Computed values

SevenNet-l3i5 (machine-learned potential) gives Cu₂Ga₂Se₃Te in C2 a volume of 23.9 Å³/atom.
MACE-MPA-0+D3(BJ) (machine-learned potential) predicts that AgHfO₅V in C2/c (remark: doubtful: it relaxed to a cell whose proportions differ from the given one's by over 8%) has a volume of 14.5 Å³/atom.
PET-OMat-S (machine-learned potential) predicts that CoNiMn2 in P4/mmm has a volume of 12.1 Å³/atom.
r²SCAN+D3(BJ) predicts that Cl in P2₁/c (at 3 GPa) has a volume of 22.7 Å³/atom. When Cl (Cmce) at ambient pressure is measured, the volume is 29.05 Å³/atom (diffraction).
MACE-MPA-0+D3(BJ) (machine-learned potential) gives Co₄P₄S₃Se in R3 (+1.2% biaxial strain in the (10-10) plane) a volume of 13.7 Å³/atom.
PET-OMAD-S (machine-learned potential) gives Y3Rh2Ag in P4/mmm (+1.5% biaxial strain in the (001) plane) a volume of 20.8 Å³/atom.
r²SCAN gives CN₂Nb₆ in P312 a volume of 13.6 Å³/atom.
HSE gives CdHf₅ in P4/mmm a volume of 22.5 Å³/atom.
GGA-PBEsol gives SrAg2PbGe in Imm2 a volume of 23.6 Å³/atom.
OFR2 gives Hf3VAl2C2 in P3m1 a volume of 15.2 Å³/atom.
optB88-vdW gives BNiTa in Cmcm a volume of 11.2 Å³/atom.
CHGNet 0.3.0+D3(BJ) (machine-learned potential) predicts that Cs₂I₄Se in I4/mmm (+2.4% biaxial strain in the (001) plane) has a volume of 50.5 Å³/atom.
DFT-LDA predicts that BrGa₂IS₂ in Pmm2 has a volume of 23.7 Å³/atom.
HSE gives AsHSr in P2₁/m a volume of 22.4 Å³/atom.
r²SCAN+D3(BJ) gives Y2AlSi2 in C2/m a volume of 20.0 Å³/atom. Experimentally, Y2AlSi2 (Immm) has a volume of 20.17 Å³/atom (diffraction).
HSE predicts that Y4PdZn in P4/mmm has a volume of 26.5 Å³/atom.
GGA-PBEsol predicts that FeMn in P6̄m2 has a volume of 10.0 Å³/atom.
r²SCAN predicts that NaSe₃Tl in Cm (remark: doubtful: it relaxed to a cell whose proportions differ from the given one's by over 8%) has a volume of 29.1 Å³/atom.
GGA-PBEsol predicts that NbO₈Si₂Y in I4̄m2 has a volume of 11.0 Å³/atom.
r²SCAN predicts that Ta₃VW₄ in Cmmm has a volume of 16.2 Å³/atom.
vdW-DF2 predicts that Pt₈Ta in I4/mmm (+0.8% uniaxial strain along [100]) has a volume of 17.4 Å³/atom.
SG4 predicts that Cu₄W in I4/mmm has a volume of 12.3 Å³/atom.
DFT-LDA predicts that Al₂CuTa in P4/mmm has a volume of 14.2 Å³/atom.
DFT-LDA gives AgAlS₂ in Pna2₁ a volume of 20.2 Å³/atom. In experiments on AgAlS2 (P3m1), the volume is 18.14 Å³/atom (diffraction).
GGA-PBEsol predicts that Al3InO4 in Amm2 has a volume of 14.0 Å³/atom.
r²SCAN+D3(BJ) predicts that Ga4BiSb3 in I4mm (remark: doubtful: it relaxed to a cell whose proportions differ from the given one's by over 8%) has a volume of 26.2 Å³/atom.
GGA-PBEsol predicts that Pt₂Ru₄TaW in C2/m has a volume of 14.4 Å³/atom.
HSEsol gives C₂TaTi₃ in Pm a volume of 12.9 Å³/atom.
DFT-LDA gives AlAuNb in P6₃/mmc a volume of 16.1 Å³/atom.
HISS predicts that CF₂N₂Sr₂ in P3̄m1 has a volume of 16.7 Å³/atom.
PET-MAD-S 1.6 (machine-learned potential) gives LaNi2P2 in I4/mmm (remark: doubtful: it relaxed to a cell whose proportions differ from the given one's by over 8%) a volume of 15.8 Å³/atom. Experiment gives LaNi2P2 (I4/mmm) a volume of 15.47 Å³/atom (diffraction).
HSE predicts that C₄Cs₂KPt₂Rb in Cm (-2% biaxial strain in the (010) plane) has a volume of 27.0 Å³/atom.